DFT results

Q: What does GGA-PBEsol give for beta-tantalum heminitride?
A: The cell parameter a is 5.262 Å, the c is 4.913 Å, the volumetric mass density is 15.90 g/cm^3 and the avg. NN distance rNN is 2.137 Å.
Experimentally, it has a = 5.255, c = 4.919 Å (trigonal). Experimentally, Ta2N (hexagonal) has a density of 15.81 g/cm³.

Task: estimate the GGA-PBEsol result for Al₃GaO₆ [Pm] (+0.8% biaxial strain in the (001) plane).
Answer: ΔE vs. the undeformed cell 1.792 meV/atom and mean in-plane stress σ∥ (positive = tensile) 4.098 GPa

Task: estimate the GGA-PBEsol result for NiCo₃Si₄ [R3] (+1% biaxial strain in the (11-20) plane).
Answer: D(E) averaged from about 0.2 eV below to about 0.2 eV above EF 0.396 states/eV per atom, ΔE vs. the undeformed cell 2.691 meV/atom and mean in-plane stress σ∥ (positive = tensile) 4.109 GPa

Task: estimate the r²SCAN result for δ-titanium dihydride [Fm3̄m] (-2.4% uniaxial strain along [111]).
Answer: atomic volume 7.2 Å^3/atom
Experimentally, unstrained TiH2 (Fm-3m) has a volume of 7.42 Å³/atom (diffraction).

Q: What does SevenNet-0 (machine-learned potential) give for TiWO₄ [Cmmm] (remark: doubtful: it relaxed to a cell whose proportions differ from the given one's by over 8%)?
A: The Voigt–Reuss–Hill shear modulus is 37.88 GPa, the Hill Young's modulus EH is 107.3 GPa, the ν (Hill average) is 0.416, the longitudinal sound velocity vl (polycrystalline) is 6.113 km s⁻¹, the shear sound speed (polycrystalline) is 2.314 km s⁻¹ and the θD from elastic constants is 345.6 K.

Task: estimate the GGA-PBE result for cuprite dicopper oxide (+1.5% biaxial strain in the (001) plane).
Answer: atomic volume 13.4 Å^3/atom
Measurements on unstrained Cu2O (Pn-3m) find a volume of 12.97 Å³/atom (diffraction).

Task: estimate the GGA-PBEsol result for TaWMoN3 [Amm2].
Answer: atomic volume 10.2 Å^3/atom

Q: What does HSE06@PBE give for SnSi₂O₆ [C222]?
A: The theoretical minimum direct energy gap is 4.988 eV.

Q: What does GGA-PBE give for Ni6GeSi [P4/mmm] (-2% biaxial strain in the (001) plane)?
A: The lattice strain perpendicular to the (001) planes is 2.064 %.

Q: What does r²SCAN give for NiTa [Pm3̄m] (on the lattice of TaRu) (remark: doubtful)?
A: The bulk elastic modulus is 145 GPa.

Q: What does DFT-LDA give for Ge₂Al₂O₅ [P3̄m1]?
A: The atomic volume is 10.7 Å^3/atom.

Q: What does GGA-PBE give for a 2D form of WTe₂ (tungsten telluride) (+1.6% biaxial strain in its plane)?
A: The D(E) averaged from about 0.2 eV below to about 0.2 eV above EF is 0.149 states/eV per atom.

Task: estimate the DFT-LDA result for a 2D form of CdI₂ (cadmium(II) iodide) (+2% biaxial strain in its plane).
Answer: electron effective mass m* 0.43 m_0

Q: What does GGA-PBE give for FeGe₂ (iron digermanide) [Fmmm] (+1.5% shear strain between [100] and [001])?
A: The D(E) averaged from about 0.4 eV below to about 0.4 eV above EF is 0.450 states/eV per atom and the largest local spin magnetic moment μ_spin is 1.275 μ_B.
Measurements on unstrained FeGe2 (I4/mcm) find an ordered moment of 1.2 μB (for Fe).

Task: estimate the rev-vdW-DF2 result for hexagonal boron nitride (+2.25% shear strain between [11-20] and [1-100]) (remark: without LO-TO splitting).
Answer: highest optical phonon frequency at Γ 1360 cm⁻¹
When unstrained BN (hexagonal, P63/mmc) is measured, the highest zone-centre phonon is 1370 cm⁻¹ (Lorentz oscillator parameters from literature infrared data).

Q: What does GGA-PBE give for Sn₂V₂S₇Se [Cm] (spins ferromagnetic)?
A: The magnetic moment is 0.15 μB/atom.